DFT-r2SCAN predicts that PdPtAgAu in #160 has a N(E_F) of 0.63 per eV per atom. DFT-r2SCAN predicts that URu3B2 in P6/mmm has a K_0 of 252 GPa. DFT-r2SCAN predicts that HfZr2Sn2 in P4/mbm has a N(E_F) of 0.70 per eV per atom. DFT-r2SCAN gives Ca₃Sc₂TaN₆ in #12 an imaginary part of the dielectric constant due to interband transitions at 0.5 eV of 19, an imaginary part of the dielectric constant due to interband transitions at 0.75 eV of 11, an imaginary part of the dielectric constant due to interband transitions at 1 eV of 3.2, an imaginary part of the dielectric constant due to interband transitions at 1.25 eV of 1.6, an imaginary part of the dielectric constant due to interband transitions at 1.5 eV of 0.71 and an imaginary part of the dielectric constant due to interband transitions at 2 eV of 2.1. DFT-r2SCAN predicts that LiCe₄Ge₄ in #62 has a Ce 5d partial density of states at the Fermi level per eV per Ce atom of 0.43, a Ce 4f partial density of states at the Fermi level per eV per Ce atom of 0.36, a Ge 4s partial density of states at the Fermi level per eV per Ge atom of 0.004 and a Ge 4p partial density of states at the Fermi level per eV per Ge atom of 0.082. DFT-r2SCAN gives KPaO₂S in #99 an electron mass m* in the basal (ab) plane of 9.7 m_0 and an electron effective mass along the c axis of 14 m_0. r2SCAN+rVV10 predicts that KLiHgSe₂ in #12 has a calculated E_g^dir (with SOC) of 1.06 eV. In experiments on CuInSnS4 (alloy, Fd-3m), the band gap is 1.52 eV (UV-vis-NIR spectroscopy). DFT-HSE06 predicts that CuInSnS4 in Imma has a calculated E_g of 1.31 eV. DFT-r2SCAN gives KBa₄(BO₃)₃ in #40 a hole mass along the b-axis of 7.3 m_0, a c-axis hole effective mass of 9.1 m_0 and an effective mass of holes in the a direction of 10 m_0. DFT-r2SCAN gives V₄GaSn in #123 a max. atomic-sphere spin moment m_s of 1.57 Bohr magnetons. DFT-r2SCAN gives NaCa₄(BO₃)₃ in #40 a K_0 of 98 GPa. DFT-r2SCAN predicts that Mg₃Pd₂Cu in #65 has an imaginary part of the dielectric constant due to interband transitions at 3 eV of 7.1 and an imaginary part of the dielectric constant due to interband transitions at 5 eV of 3.4. DFT-r2SCAN predicts that Sc3Cu4Ga4 in Immm has an atomic volume of 16.0 Å³ per atom. DFT-r2SCAN gives BaSr₂CaZn in #123 an imaginary part of the dielectric constant due to interband transitions at 3 eV of 3.3 and an imaginary part of the dielectric constant due to interband transitions at 5 eV of 2.3. DFT-r2SCAN predicts that CaZn₂Al in #63 has a shear modulus of 40.0 GPa, a Young's modulus of 98.3 GPa, a Poisson ratio (ν) of 0.23, a calculated density of 4.25 g cm⁻³, a bulk modulus of 60.2 GPa and a universal anisotropy factor A_U of 0.19. r2SCAN + SOC predicts that barite-type CsClO₄ has an energy separation of the spin-split valence bands of 0.00 meV, a valence-band linear Rashba/Dresselhaus spin-splitting coefficient of 0.00 eV Å, a CB spin splitting of 0.00 meV and a spin-splitting coefficient α_CB of 0.00 eV Å.